Computed values

At the HSE06 level, monoclinic CoNi3Cu10 in C2 (remark: doubtful: it includes the strain energy of another functional's geometry) shows a ΔEf of 0.07 eV atom⁻¹. At the PBEsol level, scheelite-type hafnium germanate shows a ΔEf of -2.67 eV atom⁻¹. At the LDA level, Nb8Ir in Fmmm (remark: doubtful: it includes the strain energy of another functional's geometry) shows a ΔEf of -0.17 eV atom⁻¹. Experimentally, SiO2 (alpha quartz, P3121) has a formation enthalpy of -910.94 kJ/mol, or -3.1471 eV/atom. At the HSE06 level, monoclinic silica in C2/m shows a ΔEf of -2.92 eV atom⁻¹. At the PET-OMat-S (machine-learned potential) level, TiMo2NbSe8 in Pmm2 (remark: doubtful: it includes the strain energy of another functional's geometry) shows a ΔEf of -0.76 eV atom⁻¹. Experimentally, TiPd3 (P63/mmc) has a formation enthalpy of -260 kJ/mol (powder, direct synthesis calorimetry). At the PBEsol level, TiPd3 in I4/mmm shows a ΔEf of -0.63 eV atom⁻¹. According to PET-OMat-S (machine-learned potential), monoclinic Co2Cu2Ni in C2/m has a ΔEf of 0.10 eV atom⁻¹. According to r²SCAN+D3(BJ), monoclinic Te2SeSO8 in Cm (remark: doubtful: it includes the strain energy of another functional's geometry) has a ΔEf of -1.03 eV atom⁻¹. According to HSE06, monoclinic Nb4WAl in C2/m has a ΔEf of -0.08 eV atom⁻¹. At the PBEsol+D3 level, TlSe-type In0.5Ga0.5Se (remark: doubtful: it includes the strain energy of another functional's geometry) shows a ΔEf of -0.51 eV atom⁻¹. According to PBEsol, RbLi2InCl6 in R-3 has a ΔEf of -1.66 eV atom⁻¹. According to HSE06, hexagonal Ru4Rh3 in P6_3/m (remark: doubtful: it includes the strain energy of another functional's geometry) has a ΔEf of 0.02 eV atom⁻¹. At the OFR2 level, ScIrCoIn in F-43m (remark: doubtful: it includes the strain energy of another functional's geometry) shows a ΔEf of -0.48 eV atom⁻¹. At the HSE06 level, monoclinic RbSb2 in C2/m (remark: doubtful: it includes the strain energy of another functional's geometry) shows a ΔEf of -0.36 eV atom⁻¹. At the r²SCAN+D3(BJ) level, RbLuO2 in P63/mmc shows a ΔEf of -3.02 eV atom⁻¹. According to HSE06, monoclinic Co5InRhNi in Pm (remark: doubtful: it includes the strain energy of another functional's geometry) has a ΔEf of -0.08 eV atom⁻¹.